Benchmark for Tl2PtCl6 (Fm-3m)

Lattice constant a: calculated: HSE 10.02 Å; r²SCAN 9.844 Å | experiment: 9.78 Å (K2PtCl6 type (J1_1)); 9.779 Å (298 K, X-ray powder diffraction); 9.76 Å (K2PtCl6 type); 9.775 Å (K2PtCl6 type)
Density: calculated: HSE 5.397 g/cm³; HSEsol 5.89 g/cm³; r²SCAN 5.685 g/cm³; GGA-PBE 5.3 g/cm³; r2SCAN+rVV10 5.95 g/cm³ | experiment: 5.76 g/cm³ (290 K)
Volume: calculated: PET-OMat-S (machine-learned potential) 28.52 Å³/atom; r2SCAN+rVV10 25.3 Å³/atom; GGA-PBE 28.44 Å³/atom; r²SCAN 26.5 Å³/atom; HSEsol 25.59 Å³/atom; HSE 27.91 Å³/atom; WC 24.32 Å³/atom; r2SCAN+SOC 26.43 Å³/atom; GGA-PBEsol 25.34 Å³/atom; PET-OMAD-S (machine-learned potential) 25.15 Å³/atom | experiment: 25.79 Å³/atom (diffraction)